Ba2YVO6 (space group Fm-3m, no. 225)
functional: r²SCAN
modulus of elasticity in shear: 84 GPa
Young's modulus: 214 GPa

rutile chromium dioxide (space group P42/mnm, no. 136)
functional: r²SCAN
modulus of elasticity in shear: 125 GPa
Young's modulus: 321 GPa

LiPbF3 (space group Pm-3m, no. 221)
functional: r²SCAN
modulus of elasticity in shear: 48 GPa
Young's modulus: 123 GPa

Sr3Sn2O7 (space group I4/mmm, no. 139)
functional: r²SCAN
modulus of elasticity in shear: 82 GPa
Young's modulus: 206 GPa

HfZrO2 (space group P-6, no. 174)
functional: r²SCAN
modulus of elasticity in shear: 134 GPa
Young's modulus: 334 GPa

YTaON2 (space group Cc)
functional: r²SCAN
modulus of elasticity in shear: 92 GPa
Young's modulus: 236 GPa

LiAlGeO4 (space group Imma)
functional: r²SCAN
modulus of elasticity in shear: 103 GPa
Young's modulus: 255 GPa

TaO(AsO4) (space group P212121)
functional: r²SCAN
modulus of elasticity in shear: 45 GPa
Young's modulus: 108 GPa

K2NiF4-type Sr2HfO4
functional: r²SCAN
modulus of elasticity in shear: 77 GPa
Young's modulus: 195 GPa

Ni2In2Ga (space group P-3m1, no. 164)
functional: r²SCAN
modulus of elasticity in shear: 60 GPa
Young's modulus: 154 GPa

TiCuSn (space group P63mc)
functional: r²SCAN
modulus of elasticity in shear: 56 GPa
Young's modulus: 144 GPa

ScCuSn (space group P63mc, no. 186)
functional: r²SCAN
modulus of elasticity in shear: 62 GPa
Young's modulus: 152 GPa

Na3ScF6 (sodium hexafluoroscandate) (space group R3, no. 146)
functional: r²SCAN
modulus of elasticity in shear: 23 GPa
Young's modulus: 59 GPa

MgF2 (magnesium fluoride) (space group P-31m, no. 162)
functional: r²SCAN
modulus of elasticity in shear: 57 GPa
Young's modulus: 144 GPa
experiment: MgF2 (P42/mnm): shear modulus = 54.7 GPa (298 K, ultrasonic pulse superposition), Young's modulus = 140 GPa (single crystal)

NbCo2B (space group Cmcm, no. 63)
functional: r²SCAN
modulus of elasticity in shear: 143 GPa
Young's modulus: 357 GPa

MoB2P4 (space group P63/mmc, no. 194)
functional: r²SCAN
modulus of elasticity in shear: 133 GPa
Young's modulus: 313 GPa

Ba2RhTaO6 (space group Fm-3m, no. 225)
functional: r²SCAN
modulus of elasticity in shear: 103 GPa
Young's modulus: 259 GPa

Rh2O3 (rhodium(III) oxide) (space group R-3c, no. 167)
functional: r²SCAN
modulus of elasticity in shear: 112 GPa
Young's modulus: 293 GPa

K2AsF5 (space group Cmcm)
functional: r²SCAN
modulus of elasticity in shear: 15 GPa
Young's modulus: 39 GPa

rock-salt barium oxide (space group Fm-3m, no. 225)
functional: r²SCAN
modulus of elasticity in shear: 37 GPa
Young's modulus: 96 GPa
experiment: shear modulus = 35.4 GPa

Nd2GaAlO6 (space group P21/c, no. 14)
functional: r²SCAN
modulus of elasticity in shear: 104 GPa
Young's modulus: 264 GPa

GaGe14VO32 (space group Cmmm, no. 65)
functional: r2SCAN+rVV10
modulus of elasticity in shear: 143 GPa
Young's modulus: 362 GPa

NaReN2 (space group P63/mmc, no. 194)
functional: r²SCAN
modulus of elasticity in shear: 119 GPa
Young's modulus: 298 GPa

HfGa2 (space group I41/amd, no. 141)
functional: r²SCAN
modulus of elasticity in shear: 72 GPa
Young's modulus: 179 GPa

SnGe2O6 (space group P42/mnm)
functional: r2SCAN+rVV10
modulus of elasticity in shear: 126 GPa
Young's modulus: 322 GPa

LiSiBO4 (space group I-4, no. 82)
functional: r²SCAN
modulus of elasticity in shear: 77 GPa
Young's modulus: 184 GPa

Heusler Cu2ZrAl (space group Fm-3m)
functional: r²SCAN
modulus of elasticity in shear: 55 GPa
Young's modulus: 147 GPa

rock-salt AgCl (space group Fm-3m)
functional: r²SCAN
modulus of elasticity in shear: 8 GPa
Young's modulus: 24 GPa
experiment: shear modulus = 8.1 GPa (rock salt, 300 K, Hill average of single-crystal constants, ultrasonic pulse), Young's modulus = 19.99 GPa (single crystal)

TiFeRuSi (space group F-43m, no. 216)
functional: r²SCAN
modulus of elasticity in shear: 148 GPa
Young's modulus: 373 GPa

PaRh3Be (space group Pm-3m, no. 221)
functional: r²SCAN
modulus of elasticity in shear: 58 GPa
Young's modulus: 158 GPa

Zr2Ga (space group I4/mcm, no. 140)
functional: r²SCAN
modulus of elasticity in shear: 58 GPa
Young's modulus: 149 GPa

Hf2Ga3Bi (space group Cmcm, no. 63)
functional: r²SCAN
modulus of elasticity in shear: 62 GPa
Young's modulus: 154 GPa